DFT results

HoN3O9 [#14]
functional: r2SCAN+rVV10
mean atomic volume: 12.0 Å^3/atom

rubidium calcium iron bromide (RbCaFe2Br8) [#2]
functional: r2SCAN+U+rVV10
mean atomic volume: 32.5 Å^3/atom

scheelite-type HoLiF4
functional: r²SCAN
mean atomic volume: 11.7 Å^3/atom

Na5TaS4Br2 [Amm2]
functional: r2SCAN+rVV10
mean atomic volume: 26.2 Å^3/atom

YCeO2Br2 [#99]
functional: r2SCAN+rVV10
mean atomic volume: 20.5 Å^3/atom

LiCmOSe [#129]
functional: r²SCAN
mean atomic volume: 17.8 Å^3/atom

yttrium ruthenium aluminum germanide (Y2RuAl4Ge2) [#139]
functional: r²SCAN
mean atomic volume: 19.2 Å^3/atom

Bi4Sr12PN3 [#229]
functional: r2SCAN+rVV10
mean atomic volume: 30.2 Å^3/atom

Rh-Ir-Pd compound Rh9Ir2Pd [#123]
functional: r²SCAN
mean atomic volume: 13.9 Å^3/atom

francium ruthenium chloride (FrRuCl6) [#166]
functional: r2SCAN+rVV10
mean atomic volume: 29.8 Å^3/atom

Ni-Rh compound Ni7Rh3 [#12]
functional: r²SCAN
mean atomic volume: 11.7 Å^3/atom

Sr5Si2P6 [#55]
functional: r2SCAN+rVV10
mean atomic volume: 24.7 Å^3/atom

titanium tantalum gallium carbide (Ti4Ta2Ga3C3) [#15]
functional: r²SCAN
mean atomic volume: 13.8 Å^3/atom

ordered Zr1.5Ti0.5Rh [#123]
functional: r²SCAN
mean atomic volume: 18.5 Å^3/atom

calcium palladium antimonide (Ca2Pd4Sb3) [#64]
functional: r²SCAN
mean atomic volume: 21.0 Å^3/atom

iron niobium oxide (Fe4Nb2O9) [#9]
functional: r2SCAN+U
mean atomic volume: 11.3 Å^3/atom

AcSr2SbO6 [#14]
functional: r²SCAN
mean atomic volume: 15.6 Å^3/atom

sodium mercury fluoride (Na3Hg2F8) [#12]
functional: r²SCAN
mean atomic volume: 14.3 Å^3/atom

In [#142]
functional: r²SCAN
mean atomic volume: 27.3 Å^3/atom
experimental value: In (I4/mmm): volume = 26.02 Å³/atom (diffraction)

Co-Al compound Co3Al [#59]
functional: r²SCAN
mean atomic volume: 11.3 Å^3/atom

C24H16CoN10Se2 [#2]
functional: r2SCAN+rVV10
mean atomic volume: 11.0 Å^3/atom

rubidium potassium indium bromide (Rb2KInBr4) [#10]
functional: r2SCAN+rVV10
mean atomic volume: 37.6 Å^3/atom

Sc-Mg-Ga compound Sc2MgGa2 [#127]
functional: r²SCAN
mean atomic volume: 19.9 Å^3/atom
experimental value: volume = 20.07 Å³/atom (293 K, diffraction)

lanthanum platinum antimonide (LaPtSb) [#194]
functional: r2SCAN+rVV10
mean atomic volume: 25.2 Å^3/atom

C18H26MgN8O10S2 [#2]
functional: r2SCAN+rVV10
mean atomic volume: 9.7 Å^3/atom

Ce-Pd-Cd compound CePd6Cd [#123]
functional: r²SCAN
mean atomic volume: 16.7 Å^3/atom

CePt3Si [P4mm]
functional: r²SCAN
mean atomic volume: 18.4 Å^3/atom

strontium gold telluride (SrAu2Te2) [#141]
functional: r2SCAN+rVV10
mean atomic volume: 31.3 Å^3/atom

C21H30AuF6Sb [#146]
functional: r2SCAN+rVV10
mean atomic volume: 8.6 Å^3/atom

Ba-La-Rh-In compound BaLaRh2In4 [#38]
functional: r²SCAN
mean atomic volume: 24.3 Å^3/atom

TmCoO3 [Pnma]
functional: r2SCAN+U
mean atomic volume: 9.9 Å^3/atom
experimental value: volume = 10.13 Å³/atom (diffraction)

europium palladium silicide (EuPdSi) [#198]
functional: r²SCAN
mean atomic volume: 22.1 Å^3/atom